Simulation summary

Crystal & Space group & Case & expt. & Theory & Remark & Result \\
\hline
Ba4ZrSnO8 & Cmmm & - & - & rigid-ion Morse (force field) & - & bulk modulus 105 GPa \\
PbSe$_2$Te$_2$Zn$_3$ & R3m & - & - & SCAN+rVV10 & - & hole mass (harmonic mean over directions) 0.376 m_e \\
GeHgSeTe & P$\bar{6}$m2 & - & - & HSE06 & doubtful: it includes the strain energy of another functional's geometry & energy of formation -0.03 eV per atom \\
In3Ga2Al2P7 & R3m & - & - & r²SCAN & - & hole mass (harmonic mean over directions) 0.274 m_e \\
BeCd$_4$SeTe$_4$ & I$\bar{4}$m2 & - & - & PBEsol & - & bulk modulus 46 GPa \\
CrRuVZr & P4mm & - & - & PBEsol & - & bulk modulus 204 GPa \\
Zr3ScCd4 & I4mm & - & - & WC & - & calculated band gap 0.00 eV \\
KGeO3 & P4mm & - & - & r²SCAN & - & density 3.792 g/cm³; mean distance to the nearest neighbour 1.973 Å; lattice constant a 3.465 Å; lattice constant c 5.824 Å; mean distance from the Ge site to its 5 nearest neighbours 1.836 Å \\
CH$_3$Cl & Cmc2$_1$ & - & - & rVV10 & - & calculated smallest direct gap 5.455 eV \\
As$_4$Nb$_3$P$_4$Ta & P1 & - & - & r²SCAN & - & volume 17.2 Å³ per atom \\
GeSi$_5$Sn$_2$ & P3m1 & (0001) in-plane biaxial strain of +1.6%, no out-of-plane cell relaxation & - & PET-OMat-S (machine-learned potential) & - & energy relative to the unstrained cell 5.933 meV/atom; mean in-plane stress, positive in tension 2.341 GPa \\
HfZrO4 & Cmmm & +0.5% biaxial strain in the (100) plane & - & r²SCAN & - & volume 12.7 Å³ per atom \\
Ag$_4$BaSe$_6$Sr$_3$ & Cm & - & - & HSE06 & - & energy of formation -1.35 eV per atom \\
Al$_2$BN$_3$ & Cc & +1% (100) biaxial strain & - & r2SCAN+D4 & - & mean electronic relative permittivity 4.505; long-wavelength refractive index (mean over directions) 2.123 \\
C$_6$Si$_5$Ta & P3m1 & - & - & r²SCAN & - & energy of formation -0.20 eV per atom \\
LaGa2Ge2 & I4/mmm & - & - & HSE06 & - & calculated band gap 0.00 eV \\
BeZn2S2Se & I-4m2 & - & - & PET-OMAD-S+D3(BJ) (machine-learned potential) & - & bulk modulus 82 GPa \\
dicobalt nitride & Pnnm & - & - & LDA & - & energy of formation -0.40 eV per atom \\
CaNi$_2$Zr$_2$ & I4/mmm & - & - & HISS & - & density of states within about 0.2 eV of the Fermi level 0.285 states/eV per atom; shear modulus (Hill average) 38.76 GPa; Young's modulus (Hill average) 101.8 GPa; elastic constant C11 169.5 GPa; elastic constant C12 62.92 GPa; elastic constant C13 72.61 GPa \\
PdRhSc$_2$ & P4/mmm & - & - & r²SCAN & - & density of states within about 0.2 eV of the Fermi level 0.500 states/eV per atom; mean Fermi velocity 5.565 10⁵ m/s \\
tetragonal TlInTe2 & I4/mcm & at 4.5 GPa & TlInTe2 (I4/mcm) at ambient pressure: volume = 32.28 Å³/atom (diffraction) & r²SCAN & - & volume 29.7 Å³ per atom \\
Ti3Pt & Pm-3n & at 1.5 GPa & Ti3Pt (Pm-3n) at ambient pressure: volume = 15.91 Å³/atom (diffraction) & r2SCAN+SOC & - & volume 15.7 Å³ per atom \\
As$_3$Cl$_2$ISr$_6$ & C2/m & - & - & PBEsol+D3(BJ) & - & hole mass (harmonic mean over directions) 0.576 m_e \\
Al$_2$Se$_5$ & I4/m & constrained to the In$_2$Se$_5$ lattice & - & PBEsol & - & calculated band gap 1.50 eV \\
MoNbS$_6$Ti & P3m1 & - & - & rVV10 & - & energy of formation -1.13 eV per atom \\
Zr3STe5 & P3m1 & - & - & rVV10 & - & bulk modulus 31 GPa \\
La$_2$Zn & Cmcm & - & - & HSEsol & - & volume 29.7 Å³ per atom \\
InPtZn$_2$ & I$\bar{4}$m2 & constrained to the PtAu$_2$In lattice & - & HSEsol+SOC & - & calculated band gap 0.00 eV \\
Cu$_2$LaO$_4$Y & P$\bar{3}$m1 & - & - & TM & - & energy of formation -2.29 eV per atom \\
lutetium orthotantalate & I4$_1$/a & - & - & DD-RSH-CAM & - & calculated band gap 7.39 eV \\
LiSbSr & P4/nmm & - & - & PET-OMat-S (machine-learned potential) & - & elastic constant C44 26.03 GPa; Poisson's ratio (Hill average) 0.201; longitudinal speed of sound in a polycrystal 3.909 km/s; transverse speed of sound in a polycrystal 2.390 km/s; elastic Debye temperature 258.6 K \\
B$_4$Fe$_6$MnPd & Amm2 & - & - & BEEF-vdW & - & net moment 1.17 μB per atom \\